Benchmark for C5H7N3S (P21/c)

Volume. Calculations give 9.68 Å³/atom with r2SCAN+rVV10. In the lab it is 10.14 Å³/atom (153 K, diffraction).